Computed values

## Ti2TaSb (P4/mmm)
TPSS results
density of states within about 0.2 eV of the Fermi level: 0.713 states/eV per atom
mean Fermi velocity: 3.435 10⁵ m/s

## In3AlNSb3 (Amm2), shear strain of +1.5% between the [010] and [001] directions
r2SCAN+D3(BJ) results
density of states within about 0.2 eV of the Fermi level: 0.203 states/eV per atom
energy relative to the unstrained cell: 0.464 meV/atom
shear stress: 0.371 GPa

## Au2ZnSb (R3m)
WC results
density of states within about 0.2 eV of the Fermi level: 0.361 states/eV per atom
mean Fermi velocity: 8.811 10⁵ m/s

## V2Pt3Zn (P4/mmm)
hybrid DFT (HSE06) results
density of states within about 0.2 eV of the Fermi level: 0.373 states/eV per atom
shear modulus (Hill average): 124.2 GPa
Young's modulus (Hill average): 317.4 GPa
elastic constant C11: 503.5 GPa
elastic constant C12: 80.67 GPa
elastic constant C13: 153.7 GPa

## Sc3C2 (P-3m1)
DFT (LDA) results
density of states within about 0.2 eV of the Fermi level: 0.542 states/eV per atom

## SrMg4Sc (F-43m), +0.8% [110] uniaxial strain
AM05 results
density of states within about 0.2 eV of the Fermi level: 0.889 states/eV per atom
energy relative to the unstrained cell: 0.281 meV/atom
uniaxial stress, positive in tension: 0.428 GPa

## Mo2IrSi3 (P4/mmm), +3% biaxial strain parallel to (110)
AM05 results
density of states within about 0.2 eV of the Fermi level: 0.660 states/eV per atom
energy relative to the unstrained cell: 23.34 meV/atom
mean in-plane stress, positive in tension: 8.597 GPa

## SrAg2Al3 (P6/mmm)
LAK results
density of states within about 0.2 eV of the Fermi level: 0.286 states/eV per atom

## Zr2PtPd (Cmmm)
DFT (r2SCAN) results
density of states within about 0.2 eV of the Fermi level: 1.011 states/eV per atom
mean Fermi velocity: 4.486 10⁵ m/s
Drude plasma energy (mean over directions): 6.271 eV
resistivity times mean free path, ρλ (mean over directions): 7.115 10⁻¹⁶ Ω m²

## Co2Zn2Si (P-3m1), with the lattice vectors of Co2Al2Si
DFT (LDA) results
density of states within about 0.2 eV of the Fermi level: 0.561 states/eV per atom

## VSe2 (R3m), at 3 GPa
DFT (LDA) results
density of states within about 0.2 eV of the Fermi level: 0.952 states/eV per atom
mean Fermi velocity: 2.067 10⁵ m/s
spin polarisation near the Fermi level: -10.42 %
largest spin moment on one atom: 0.285 μB

## BaCuAgSnGe (C2), on the lattice of BaAuAgSnGe
HSEsol results
density of states within about 0.2 eV of the Fermi level: 0.318 states/eV per atom

## Mg2Co3Ga (R-3m), +2% (0001) biaxial strain, out-of-plane dimension fixed
DFT (r2SCAN) results
density of states within about 0.2 eV of the Fermi level: 0.370 states/eV per atom
spin polarisation near the Fermi level: -23.54 %
largest spin moment on one atom: 1.637 μB
energy relative to the unstrained cell: 10.07 meV/atom
mean in-plane stress, positive in tension: 5.377 GPa

## VGa (Cmcm), +0.75% biaxial strain parallel to (001)
DFT (PBEsol) results
density of states within about 0.2 eV of the Fermi level: 0.598 states/eV per atom
mean Fermi velocity: 2.662 10⁵ m/s
energy relative to the unstrained cell: 1.200 meV/atom
mean in-plane stress, positive in tension: 1.658 GPa

## Ti5Pd3 (P4/mmm)
hybrid DFT (HSE06) results
density of states within about 0.2 eV of the Fermi level: 0.532 states/eV per atom

## Ru2IrSi3 (P4/mmm)
DFT (r2SCAN) results
density of states within about 0.2 eV of the Fermi level: 0.490 states/eV per atom
Drude plasma energy (mean over directions): 5.439 eV
Drude plasma energy (in the basal plane): 5.547 eV
Drude plasma energy (along c): 5.217 eV
resistivity times mean free path, ρλ (mean over directions): 11.98 10⁻¹⁶ Ω m²
resistivity times mean free path, ρλ (in the basal plane): 10.71 10⁻¹⁶ Ω m²

## HfPd2Cu (I4/mmm)
DFT (r2SCAN) results
density of states within about 0.2 eV of the Fermi level: 0.362 states/eV per atom
mean Fermi velocity: 5.604 10⁵ m/s
Drude plasma energy (mean over directions): 4.713 eV
Drude plasma energy (in the basal plane): 4.479 eV
Drude plasma energy (along c): 5.149 eV
resistivity times mean free path, ρλ (mean over directions): 13.95 10⁻¹⁶ Ω m²

## V3MoSi2 (Cmmm), with the lattice vectors of Ti3MoSi2
r2SCAN+SOC results
density of states within about 0.2 eV of the Fermi level: 0.896 states/eV per atom

## HfNbSn (I4/mmm)
r2SCAN+SOC results
density of states within about 0.2 eV of the Fermi level: 0.452 states/eV per atom

## Pt5GaP (P4/mmm)
hybrid DFT (HSE06) results
density of states within about 0.2 eV of the Fermi level: 0.104 states/eV per atom

## α-tantalum, -0.5% biaxial strain parallel to (111)
DFT (LDA) results
density of states within about 0.2 eV of the Fermi level: 1.380 states/eV per atom
mean Fermi velocity: 5.898 10⁵ m/s
Drude plasma energy (mean over directions): 8.999 eV
Drude plasma energy (in the basal plane): 8.998 eV
Drude plasma energy (along c): 9.001 eV
resistivity times mean free path, ρλ (mean over directions): 4.147 10⁻¹⁶ Ω m²
experiment: unstrained Ta (Im-3m): plasma energy = 7.2 eV (295 K, Drude fit), plasma energy = 6.2 eV

## Ti4ZnInN2 (P-6m2), -3% strain along [1-100], no Poisson relaxation
DFT (r2SCAN) results
density of states within about 0.2 eV of the Fermi level: 0.448 states/eV per atom
energy relative to the unstrained cell: 11.81 meV/atom
uniaxial stress, positive in tension: -9.748 GPa

## ZrRhNiCu (Pmmm), +4.5% [001] uniaxial strain
WC results
density of states within about 0.2 eV of the Fermi level: 0.203 states/eV per atom
mean Fermi velocity: 3.969 10⁵ m/s

## W6PtGa (Pm-3)
DFT (r2SCAN) results
remark: doubtful
density of states within about 0.2 eV of the Fermi level: 0.421 states/eV per atom

## Ti2N (R-3m), on the lattice of Mo2N
SOGGA results
density of states within about 0.2 eV of the Fermi level: 0.901 states/eV per atom
mean Fermi velocity: 2.701 10⁵ m/s
Drude plasma energy (mean over directions): 4.346 eV
Drude plasma energy (in the basal plane): 4.215 eV
Drude plasma energy (along c): 4.596 eV
resistivity times mean free path, ρλ (mean over directions): 8.391 10⁻¹⁶ Ω m²

## MgZr3As (Pm-3m)
DFT (PBEsol) results
density of states within about 0.2 eV of the Fermi level: 0.746 states/eV per atom
shear modulus (Hill average): 41.02 GPa
Young's modulus (Hill average): 107.2 GPa
elastic constant C11: 233.6 GPa
elastic constant C12: 21.48 GPa
elastic constant C44: 18.96 GPa

## PtCuAl2 (I4/mmm)
rVV10 results
density of states within about 0.2 eV of the Fermi level: 0.223 states/eV per atom
mean Fermi velocity: 11.24 10⁵ m/s

## MgTaCu4 (F-43m)
r2SCAN-L results
density of states within about 0.2 eV of the Fermi level: 0.678 states/eV per atom

## Ag3Ga (Pm-3m), +0.8% biaxial strain parallel to (111)
DFT (PBEsol) results
density of states within about 0.2 eV of the Fermi level: 0.312 states/eV per atom
mean Fermi velocity: 11.36 10⁵ m/s
energy relative to the unstrained cell: 1.234 meV/atom
mean in-plane stress, positive in tension: 1.329 GPa

## SrAuCuSi2 (I-4m2), -1.6% [001] uniaxial strain
MS0 results
density of states within about 0.2 eV of the Fermi level: 0.303 states/eV per atom
energy relative to the unstrained cell: 2.346 meV/atom
uniaxial stress, positive in tension: -2.045 GPa

## ordered Sn0.5Ge0.25Si0.25 (Fmm2), -1.5% biaxial strain parallel to (100)
DFT (r2SCAN) results
density of states within about 0.2 eV of the Fermi level: 0.077 states/eV per atom
energy relative to the unstrained cell: 4.440 meV/atom
mean in-plane stress, positive in tension: -1.549 GPa

## ordered Hf0.5Ti0.5Au (P4mm), -2.25% biaxial strain parallel to (001)
DFT (PBEsol) results
density of states within about 0.2 eV of the Fermi level: 0.505 states/eV per atom
mean Fermi velocity: 4.546 10⁵ m/s
energy relative to the unstrained cell: 10.98 meV/atom
mean in-plane stress, positive in tension: -4.279 GPa